Crystal  Space group  System  Theory  Remark  Result  experimental value
wurtzite GaN  P6_3mc, no. 186  -  HSE06  -  polycrystalline shear modulus G 116 GPa; Young's modulus (isotropic average) 291 GPa; polycrystalline Poisson's ratio ν 0.256; stiffness matrix element C11 367 GPa; stiffness matrix element C12 133 GPa; stiffness matrix element C13 96.9 GPa  shear modulus = 118 GPa, Young's modulus = 295 GPa (nanoindentation), Poisson's ratio = 0.23 (wurtzite), C11 = 390 GPa (wurtzite, single crystal, bulk), C12 = 145 GPa (298 K), C13 = 108 GPa (wurtzite)
KB6  Pm-3m  -  HSEsol  -  volume 10.5 Å3/atom  -
DyFeO3  Pnma  on the r2SCAN structure  HSE06  on the structure from r²SCAN, of the electrons alone, at long wavelengths  RI 2.23; linear birefringence 0.0512  size of the birefringence = 0.034 (orthorhombic perovskite, at 633 nm)
sodium barium copper sulfide NaBa2Cu3S5  C2/m, no. 12  on the r2SCAN structure  r2SCAN with independent particles and HSE06's gap, where absorption reaches 1 per μm  by direct transitions alone, 0.58 eV above the indirect gap  theoretical optical bandgap 2.14 eV  -
ytterbium boride YbB6  Pm-3m, no. 221  -  BEEF-vdW  -  theoretical bandgap energy 0.00 eV  band gap = 0.32 eV (cubic hexaboride (CsCl-type arrangement), single crystal, 30 K, ARPES with K-dosing and non-parabolic dispersion fits)
Li2In2GeSe6  Cc, no. 9  -  vdW-DF-cx  -  formation energy from the elements -0.66 eV/atom  -
D019 Mg0.75Cd0.25  -  -  PBE+D3  -  volume 20.6 Å3/atom  -
B2 CsBr  -  -  r2SCAN+D4  -  formation energy from the elements -2.03 eV/atom  formation enthalpy = -395 kJ/mol, or -2.05 eV/atom (298 K)
Cu2ZnSnSe4  I-42m  -  PET-OMat, harmonic, on a structure that the potential relaxed and DFT didn't  without LO-TO splitting  maximum zone-center phonon frequency (no LO-TO splitting) 214 1/cm  Cu2ZnSnSe4 (I-4): highest zone-centre phonon = 236 cm⁻¹ (powder, Raman)
Ca3Ga3TaSi2O14  P321, no. 150  -  HSE06+D3  -  optical dielectric constant 3.15  -
zinc blende CuI  -  -  B3LYP  -  K_0 31 GPa  bulk modulus = 35.5 GPa
Tl2CdSnSe4  I-42m  on the r2SCAN+rVV10 structure  DD-RSH-CAM with spin-orbit coupling  -  theoretical min. direct gap 1.01 eV  band gap = 1.39 eV (optical)
δ-HfN  -  -  RPBE  -  volume 12.0 Å3/atom  volume = 11.53 Å³/atom (diffraction)
reedmergnerite (NaSi3BO8)  -  -  LDA  -  volume 11.0 Å3/atom  volume = 11.30 Å³/atom (diffraction)
Sn2P2S6  Pc, no. 7  -  vdW-DF3-opt2  -  volume 22.7 Å3/atom  volume = 22.86 Å³/atom (diffraction)
Cs2SO4  Pnma, no. 62  -  PBE+D3  -  volume 20.5 Å3/atom  volume = 20.13 Å³/atom (diffraction)